First-principles data

crystal & space group & system & functional & remark & result & expt. \\
\hline
MgSnN2 & P-4m2 & - & HSE06 hybrid DFT & - & computed minimum direct band gap 2.03 eV; ρ 5.15 g/cm3; energy relative to competing phases 32 meV atom⁻¹ & MgSnN2 (alloy, Fm-3m): band gap 2.3 eV \\
MgLiB$_3$ & R$\bar{3}$m, no. 166 & - & r2SCAN meta-GGA & - & incompressibility 63 GPa & - \\
Ta$_4$TiB$_{10}$ & C2/m, no. 12 & - & r2SCAN meta-GGA & - & formation energy from the elements -0.80 eV/atom & - \\
AlZnSbTe & R3m, no. 160 & - & AMSET without the carriers' screening of phonons (r2SCAN's bands fitted to HSE06's, with spin-orbit coupling) & - & relative contribution of polar optical phonons to hole scattering in the pure crystal at 900 K 86 %; AMSET p-type PF_best/PF_worst at 900 K and the optimal doping for the best axis 1.4; peak thermoelectric power factor (PF) for holes along the most favorable axis calculated with AMSET at 900 K 24.8 μW/(cm K²); σ (p = 10¹⁹ cm⁻³, 900 K, AMSET) 51 S/cm; AMSET carrier mobility at a p-type doping level of 10¹⁹ cm⁻³ and T = 900 K 32 cm² V⁻¹ s⁻¹ & - \\
Ba6NiIn2 & P21/c & - & r2SCAN meta-GGA & - & formation energy from the elements -0.23 eV/atom & - \\
Na$_3$SbTe$_3$ & P2$_1$3, no. 198 & - & r2SCAN+rVV10 & - & net spin moment 0.00 Bohr magnetons per atom & - \\
GaHg$_2$CuTe$_4$ & I$\bar{4}$2m, no. 121 & - & r2SCAN+rVV10 & - & computed band gap 0.08 eV & - \\
PdLiSb & P6$_3$/mmc, no. 194 & - & Eliashberg theory (on r2SCAN's linear response, with PBEsol's spin-orbit correction) & - & intrinsic coherence length ξ$_0$ (r²SCAN, SOC-corrected where applicable) 213 nm; λ⟨ω²⟩ (r2SCAN, with any SOC correction) 99 meV²; logarithmic average phonon frequency ω$_{log}$ 7.4 meV & - \\
NiAlSi & F-43m & - & r2SCAN meta-GGA & - & volume per atom 13.7 A^3/atom & - \\
KLiZnSbP & P4/nmm & (100) surface & r2SCAN+rVV10 & - & γ$_{surf}$ 0.44 J m⁻² & - \\
zinc-blende GeC & F$\bar{4}$3m, no. 216 & - & HSE06 hybrid DFT & - & computed minimum direct band gap 4.59 eV; ρ 5.93 g/cm3 & - \\
Bi$_4$Ni$_2$Mn$_5$ & F$\bar{4}$3m, no. 216 & - & phonons alone in PBEsol, with the spins held in order, at 300 K & relaxed again to a volume 8% smaller than its try's & phonon contribution to the electrical resistivity at 300 K 111.32 μΩ·cm; electron MFP for e-ph scattering ℓ$_e$-ph(300 K) 4.1 nm & - \\
TiSc$_2$BeO$_6$ & Pnma, no. 62 & - & r2SCAN meta-GGA & - & volume per atom 10.5 A^3/atom & - \\
AcBr3 & R-3c & - & r2SCAN meta-GGA & - & energy separation to the next conduction band at the CBM 0.30 eV; smallest energy separation to the next band among states near the valence band maximum 0.00 eV; hole effective mass in the lightest direction 4.56 mₑ; effective hole mass m$_h$* along the direction of largest mass 5.80 mₑ; abs(E$_v$↑ − E$_v$↓) 0.00 eV; vertical energy spacing from the valence band edge to the next band below 0.07 eV & - \\
In$_2$CdGeN$_4$ & I$\bar{4}$2m, no. 121 & - & r2SCAN meta-GGA & - & min. mode Gruneisen parameter at Γ (wavenumbers over 50 cm⁻¹) 0.01; mode Grüneisen parameter of the highest-frequency zone-center phonon 1.35; pressure coefficient of the highest zone-center phonon frequency 6.37 cm⁻¹ per GPa; highest zone-centre vibrational wavenumber excluding the longitudinal-optical (LO) shift 707 1/cm; Raman pressure coefficient ∂ω/∂p (highest-frequency Raman line) 6.37 cm⁻¹ per GPa; bulk modulus K under hydrostatic loading 150 GPa & - \\
Mn15FeO32(NO2) & P1 & - & r2SCAN+U & - & formation energy from the elements -1.70 eV/atom & - \\
SnLi$_6$GeSb$_6$Te$_{14}$ & R3, no. 146 & - & r2SCAN meta-GGA & - & net spin moment 0.00 Bohr magnetons per atom & - \\
TiZnO$_3$ & Ima2, no. 46 & - & r2SCAN meta-GGA & - & shear modulus of elasticity 57 GPa; tensile modulus 152 GPa & - \\
ZrTe & P$\bar{6}$m2, no. 187 & - & r2SCAN+rVV10 & - & incompressibility 104 GPa & - \\
LiIn3AlGeSb3 & P1 & - & r2SCAN meta-GGA & - & ρ 5.15 g/cm3; energy relative to competing phases 28 meV atom⁻¹; cohesive energy of the solid 2.91 eV/atom & - \\
CoTa$_4$Ge & Cmme, no. 67 & - & r2SCAN meta-GGA & - & volume per atom 16.1 A^3/atom & - \\
CsInTeO$_3$BrCl & P2$_1$/c, no. 14 & - & r2SCAN meta-GGA & - & lattice thermal conductivity along the most conductive direction at 300 K (BTE, r2SCAN) 0.57 W/(m·K) & - \\
NbTlO$_2$F$_2$ & Pc, no. 7 & - & r2SCAN meta-GGA & - & clamped-ion dielectric permittivity ε(∞) 4.17 & - \\
inverse perovskite BaLiH$_3$ & - & (110) facet & r2SCAN meta-GGA & - & ionization energy 5.12 eV & - \\
Mo$_4$Zr$_4$Ge$_3$C$_5$ & P$\bar{3}$m1, no. 164 & - & r2SCAN with the coupling to phonons & - & electronic heat capacity coefficient γ$_{el}$ (r2SCAN functional) 20.42 mJ/(mol K²) & - \\
ordered Ga$_{0.25}$Al$_{0.75}$As & P$\bar{4}$3m, no. 215 & - & Slack's formula on r2SCAN's elastic constants & - & κ$_{lat}$ at 300 K from Slack's equation 11.0 W/(m·K) & - \\
LiLaPt2O4 & P42/mmc & - & r2SCAN meta-GGA & - & computed band gap 0.29 eV & - \\
TaDyN$_2$ & P6$_3$/mmc, no. 194 & - & r2SCAN meta-GGA & - & volume per atom 12.0 A^3/atom & - \\
In$_3$S$_2$ & C2/m, no. 12 & - & r2SCAN meta-GGA & without LO-TO splitting & top zone-centre optical mode 282 1/cm & - \\
SrCuF4 & I4/mcm & - & HSE06 hybrid DFT & - & phonon mean free path at which the normalized cumulative κ$_L$ reaches 0.5 (BTE with HSE06, T = 300 K) 27.6 nm; relative weight of the four-phonon channel in the scattering of phonons that carry heat, from HSE06-based Boltzmann transport at 300 K 13.0 % & - \\
B$_2$AsP & P$\bar{4}$m2, no. 115 & - & G0W0 with spin-orbit coupling & - & computed band gap 1.96 eV & - \\
SnZn$_3$Cu$_4$ & Im$\bar{3}$m, no. 229 & (411) facet & r2SCAN meta-GGA & - & γ$_{surf}$ 0.89 J m⁻² & - \\